First-principles data

ZrS2 (zirconium disulfide), ultrathin sheet, +1.2% in-plane uniaxial strain perpendicular to the shortest lattice vector; HSE06@PBE; calculated smallest direct gap: 2.781 eV
ordered Ba0.5Sr0.5HfO3 in I-42m, tetragonal; HSE06@PBE; calculated smallest direct gap: 5.733 eV
BeO in P42/mnm; HSE06@PBE; calculated smallest direct gap: 9.100 eV [experiment: BeO (P63mc): band gap = 10.6 eV]
ordered Hf0.6Ti0.4O2 in I4/mmm, tetragonal, fixed Hf3Zr2O10 cell; rSCAN; calculated smallest direct gap: 1.653 eV
ordered W0.5Mo0.5Se2 in P-6m2, hexagonal; optB86b-vdW; calculated smallest direct gap: 1.335 eV [experiment: W0.5Mo0.5Se2 (alloy, P63/mmc): smallest direct gap = 1.56 eV (optical absorption at room temperature)]
Al6P5As in P-4m2; PBE; calculated smallest direct gap: 1.536 eV
ZnGeO2 in Cmc21, on the lattice of SnGeO2; rev-vdW-DF2; calculated smallest direct gap: 1.667 eV
InGaAlP3 in P3m1; PBEsol; calculated smallest direct gap: 1.057 eV
BiVC2 in P63mc; HSE03; calculated smallest direct gap: 0.996 eV
wurtzite tin carbide in P63mc, hexagonal, (0001) biaxial strain, ε = +0.75%; PW91; calculated smallest direct gap: 0.738 eV
GeSi2N4 in P21/m, monoclinic; GFN1-xTB (tight binding); calculated smallest direct gap: 3.884 eV
4H-zinc sulfide, (0001) biaxial strain, ε = -2.25%; HSE06; calculated smallest direct gap: 3.215 eV [experiment: unstrained ZnS (4H, P63mc): band gap = 3.85 eV]
AlTaO4 (aluminum tantalate) in P-4m2, tetragonal; GW (G0W0 from PBE); calculated smallest direct gap: 4.693 eV
α-Bi2SeO5, (001) biaxial strain, ε = -0.8%; PBE0 (remark: doubtful: the step to a band edge, which was taken from another method's bands, may not hold here); calculated smallest direct gap: 4.638 eV
ordered AlP0.5As0.5 in P3m1, trigonal, -2.4% [0001] uniaxial strain; GW (G0W0 from PBE); calculated smallest direct gap: 2.595 eV
ordered In0.5Ga0.5Te in P-6m2, hexagonal; r²SCANh; calculated smallest direct gap: 1.161 eV
AuNaCs2Cl6 in I4/mmm, tetragonal, under an applied pressure of 6 GPa; PBE+D3; calculated smallest direct gap: 0.555 eV
beta-lutetium pyrosilicate; r2SCAN; calculated smallest direct gap: 5.312 eV [experiment: optical gap = 7.15 eV (10 K, exciton peak in synchrotron VUV luminescence excitation)]
SnSe2 (tin diselenide) in Ibam, orthorhombic; PBE+D3(BJ); calculated smallest direct gap: 1.332 eV [experiment: SnSe2 (CdI2 type (C6), P-3m1): smallest direct gap = 1.62 eV (direct transition, optical absorption)]
BiSeCl (bismuth selenochloride) in Pnma, orthorhombic, +3.38% [010]/[001] shear strain; HSE06@PBE; calculated smallest direct gap: 2.388 eV
Ta2O5 (tantalum pentoxide) in Pmmn, orthorhombic; LDA; calculated smallest direct gap: 2.785 eV [experiment: Ta2O5 (Amm2): band gap = 4.0 eV (powder, diffuse reflectance)]
HfSc2SrO6 in R32, rhombohedral; PBEsol; calculated smallest direct gap: 2.849 eV
Pb3CdO4, ultrathin sheet, under an in-plane biaxial strain of +2.4%; HSE06@PBE; calculated smallest direct gap: 2.568 eV
ZnV2O6 (zinc metavanadate) in C2, monoclinic; LAK; calculated smallest direct gap: 2.998 eV [experiment: ZnV2O6 (C2/m): smallest direct gap = 2.6 eV (powder, diffuse reflectance)]